According to DFT-r2SCAN, Ti2Ag5B2 (P-3m1, #164) (spin-orbit: if heavy) has a ρel-ph (T = 300 K, lowest-resistivity direction) of 4.82 uOhm cm, a resistivity anisotropy ρ_max/ρ_min of 14.98, a phonon contribution to the resistivity at 77 K from Ziman's formula with the r2SCAN functional and any spin-orbit coupling (SOC) correction of 1.08 uOhm cm, a temperature coefficient of the phonon-limited resistivity at 300 K (r2SCAN, with any spin-orbit correction) of 0.378 % per K, an electron transport relaxation time τtr at 300 K (Drude model, r2SCAN, incl. any SOC correction) of 28.1 fs and a r²SCAN intraband plasma frequency with spin-orbit coupling correction, if any of 4.98 eV.
According to DFT-r2SCAN, Y2TiNb3N8 (Cm, #8) has a formation energy per atom of -1.53 eV per atom.
Experimentally, ZnGeAs2 (I-42d) has a volume of 22.40 Å³/atom (diffraction). At the DFT-HSE06 level, ZnGeAs2 (P-4m2, #115) shows an atomic volume of 22.7 Å³/atom.
According to DFT-r2SCAN, NbMoSi2N5 (P3m1) has a modulus of rigidity (G) of 65 GPa and a Young's modulus (Y) of 163 GPa.
At the DFT-HSE06 level, ordered Ga0.5Al0.5As (P3m1, #156) shows a computed minimum direct energy gap of 1.61 eV and a computed Eg (with SOC) of 1.49 eV.
According to DFT-r2SCAN, Na5C8S2 (Imm2, #44) has a theoretical density of 1.91 g/cm^3, a decomposition energy (negative if stable) of 52 meV/atom, an E_coh per atom of 5.27 eV per atom and a density of states at the Fermi level of 0.17 per eV per atom.
At the DFT-PBEsol level, CoNi4Zn2Si8 (I4/mmm, #139) shows a modulus of rigidity (G) of 59 GPa and a Young's modulus (Y) of 157 GPa.
At the the RPA on the rivals' mixture (on r2SCAN's orbitals) level, ordered Ga0.5Al0.5P (Cm, #8) shows a RPA energy relative to competing phases of 179 meV/atom.
According to r2SCAN+U, Cs3KFeCrO8 (P3m1) has a theoretical density of 3.95 g/cm^3 and a decomposition energy (negative if stable) of 41 meV/atom.
At the DFT-r2SCAN level, BaSrScGaO5 (Cc) shows a formation energy per atom of -3.05 eV per atom.
According to DFT-HSE06, MgI2 (Ibam, #72) has a computed band gap Eg of 4.99 eV.
According to AMSET (on r2SCAN's bands), CaCd(CN2)2 (R-3m, #166) (wavelength: 248, thickness: 2000, diameter: 50, bias: 3, gap: HSE06, bands: semilocal) has a photodiode electron mobility μn of 20.0 cm²/Vs and a mobility μp of holes in the photodiode material of 8.3 cm²/Vs.
According to DFT-r2SCAN, Sc3As2Se (1 0 3) (Immm, #71) has a γ_surf of 0.68 J/m2.
According to r2SCAN+rVV10, Ti2SeS3 (C2/m) has a formation energy per atom of -1.46 eV per atom.
According to DFT-r2SCAN, Cs8AlO4 (1 1 0) (Ibam, #72) has a WF of 1.96 eV.
At the QSGW level, Ba2BiAlO6 (Fm-3m, #225) shows a computed band gap Eg of 2.72 eV.
At the DFT-HSE06 level, PtGe2O6 (P-31m) shows a computed minimum direct energy gap of 2.74 eV.
According to DFT-r2SCAN, In3Ir4Sb3Te6 (R3) has a net magnetization of 0.00 μ_B/atom.
At the r2SCAN+rVV10 level, TlAgBi2Te4 (R-3m, #166) shows a net magnetization of 0.00 μ_B/atom.
At the DFT-HSE06 level, BaZn2P2 (P-3m1, #164) shows an ω of the strongest Raman mode in HSE06 of 83 cm⁻¹, a HSE06-calculated scattering efficiency S of the strongest Raman band above 50 cm⁻¹ of 2091.9 10⁻⁹ per cm and steradian, a total Raman scattering efficiency above 50 cm⁻¹ (HSE06, LO modes excluded) of 3312.5 10⁻⁹ per cm and steradian, an area of the most intense Raman band as a percentage of the total spectral area (HSE06) of 63 % and a maximum phonon frequency ω_max at Γ (HSE06, no NAC) of 299 cm⁻¹.
At the DFT-r2SCAN level, MgZrN2 (I4_1/amd, #141) shows a formation energy per atom of -1.61 eV per atom.
At the DFT-r2SCAN level, Mo3C2 (Pmn21) shows an atomic volume of 11.7 Å³/atom.
At the optB86b-vdW level, KPt2O3 (R-3m, #166) shows a theoretical density of 7.65 g/cm^3 and a decomposition energy (negative if stable) of 78 meV/atom.
According to Eliashberg theory (on r2SCAN's linear response, with PBEsol's spin-orbit correction), In4GaPb5 (P4/m, #83) (spin-orbit: if heavy) has an isotropic Migdal–Eliashberg critical temperature of 7.0 K, an anisotropic Eliashberg Tc with the r2SCAN functional (incl. SOC correction, if any) of 7.0 K, an electron-phonon coupling constant of 2.68, a logarithmic average phonon frequency ω_log in r2SCAN, including any spin-orbit correction of 2.8 meV, a r2SCAN electronic specific heat coefficient γ, including any spin-orbit correction of 40.32 mJ/(mol K²) and a r2SCAN London penetration depth λL in the clean limit, including any SOC correction of 61 nm.
According to DFT-r2SCAN, Cs2Rb2Mg3Br4Cl6 (Cmce, #64) has an atomic volume of 30.8 Å³/atom.
As measured, SiO2 (P3121) has a density of 2.65 g/cm³ (α-quartz (low quartz)) and a cohesive energy of 1857 kJ/mol (α-quartz, 298 K, atomisation enthalpy at 25 °C). According to DFT-r2SCAN, low quartz (SiO2) has a theoretical density of 2.63 g/cm^3, a decomposition energy (negative if stable) of -390 meV/atom and an E_coh per atom of 6.47 eV per atom.
According to DFT-r2SCAN, Cu4ZnSn (F-43m) has an atomic volume of 13.7 Å³/atom.
At the DFT-r2SCAN level, PbCuOSe (P4/nmm, #129) shows a net magnetization of 0.00 μ_B/atom.
According to DFT-r2SCAN, ZrNiBeB (Cmcm, #63) has a formation energy per atom of -0.49 eV per atom.
According to r2SCAN+rVV10, BiGeSbO5 (Cc, #9) has a formation energy per atom of -1.58 eV per atom.
At the r2SCAN+rVV10 level, MgAl2Te4 (1 2 2) (Pmm2, #25) shows a γ_surf of 0.46 J/m2.
According to DFT-r2SCAN, SrCdO2 (P3m1, #156) has a computed band gap Eg of 1.64 eV.